Computed values

crystal  space group  system  method  remark  highest zone-center phonon [cm-1]  experiment
GeMgO2  Amm2  -  MACE-MPA-0 (machine-learned potential)  without LO-TO splitting  519  -
ordered AlP0.6As0.4  I-4m2  -2.25% biaxial strain in the (110) plane, other dimensions held  r2SCAN  without LO-TO splitting  482  -
magnesium orthotitanate  P-3m1  -  PBEsol  without LO-TO splitting  757  Mg2TiO4 (alloy, Fd-3m): highest zone-centre phonon = 728 cm⁻¹ (Raman spectroscopy)
Li2TaNbO6  C2  -  SevenNet-l3i5 (machine-learned potential)  without LO-TO splitting  736  -
As2PbSe2Te2  R-3m  -  LDA  without LO-TO splitting  216  -
TiTaW2 intermetallic  P4/mmm  -  SevenNet-0 (machine-learned potential)  without LO-TO splitting  201  -
wurtzite InN  P63mc  +2% biaxial strain in the (0001) plane  MACE-MPA-0 (machine-learned potential)  without LO-TO splitting  530  InN (F-43m): highest zone-centre phonon = 457 cm⁻¹ (film, Raman scattering)
ordered Si0.5Ge0.5  Fmmm  -  GFN1-xTB (tight binding)  without LO-TO splitting  442  Si0.5Ge0.5 (diamond-type random alloy, Fd-3m): highest zone-centre phonon = 490 cm⁻¹ (film, 300 K, Raman scattering)
NiGaAs  F-43m  -  PBE  without LO-TO splitting  190  -
Sc2InGaO6 (scandium indium gallium oxide)  R3  +3% uniaxial strain along [1-100]  r2SCAN  without LO-TO splitting  640  -
ordered PtSe0.5Te0.5  -  freestanding sheet  PET-OMat-S (machine-learned potential)  without LO-TO splitting  186  -
Ru2CoNi intermetallic  P-6m2  -  PET-OMat-S (machine-learned potential)  without LO-TO splitting  274  -
ordered Ga0.5Al0.5N  P-6m2  -  PET-OMAD-S (machine-learned potential)  without LO-TO splitting  662  -
Cd2Zn2S3Se  P3m1  -  PBEsol  without LO-TO splitting  328  -
3R-molybdenum disulphide  -  at 6 GPa  optB88-vdW  without LO-TO splitting  459  MoS2 (P63/mmc) at ambient pressure: highest zone-centre phonon = 470 cm⁻¹ (300 K, infrared reflectivity)
BGaNP  P3m1  at 5 GPa  WC  without LO-TO splitting  935  -
Cd2Hg2S3Se  P3m1  -2% biaxial strain in the (10-10) plane  Stillinger-Weber (force field)  without LO-TO splitting  376  -
sodium perrhenate  I4_1/amd  -  MACE-MPA-0 (machine-learned potential)  without LO-TO splitting  971  -
LiAl7 intermetallic  P-6m2  -  MACE-MPA-0 (machine-learned potential)  without LO-TO splitting  337  -
aluminum antimonide  -  freestanding sheet  r2SCAN  without LO-TO splitting  315  -
BaSrPb2O6 (barium strontium lead oxide)  P4/mmm  -  MACE-MPA-0 (machine-learned potential)  without LO-TO splitting  615  -
HfTaSe4 (hafnium tantalum selenide)  P2/m  -1.2% biaxial strain in the (100) plane  PBE+D3(BJ)  without LO-TO splitting  249  -
AsFPbSn  Amm2  -  LDA  doubtful; without LO-TO splitting  187  -
TiTa2 intermetallic  P-3m1  -  PET-OMat-S (machine-learned potential)  without LO-TO splitting  139  -
ordered Sn0.25Si0.25Ge0.5  P3m1  +3% biaxial strain in the (0001) plane  PBE  without LO-TO splitting  330  -
hexagonal lanthanum oxysulfide  P-3m1  +1.2% biaxial strain in the (11-20) plane  PET-OMat-S (machine-learned potential)  without LO-TO splitting  388  -
Pd5SiSn  R3m  -  PET-MAD-S 1.6 (machine-learned potential)  without LO-TO splitting  271  -
gallium(II) selenide  -  freestanding sheet, +0.8% biaxial strain in its plane  PET-MAD-S 1.6 (machine-learned potential)  without LO-TO splitting  296  -
rock-salt scandium mononitride  Fm-3m  +3% biaxial strain in the (111) plane  LDA  without LO-TO splitting  280  ScN (Fm-3m): highest zone-centre phonon = 340.7 cm⁻¹ (film, spectroscopic ellipsometry)
ordered In0.5Ga0.5Sb  P3m1  -3% uniaxial strain along [11-20]  PBEsol  without LO-TO splitting  209  -
MgSiN2  R3m  +3% biaxial strain in the (0001) plane, other dimensions held  SevenNet-0 (machine-learned potential)  without LO-TO splitting  1024  unstrained MgSiN2 (wurtzite-derived orthorhombic, Pna21): highest zone-centre phonon = 1026 cm⁻¹ (powder, Raman)
VCoSi (vanadium cobalt silicide)  F-43m  +1% uniaxial strain along [001]  PBE  without LO-TO splitting  358  -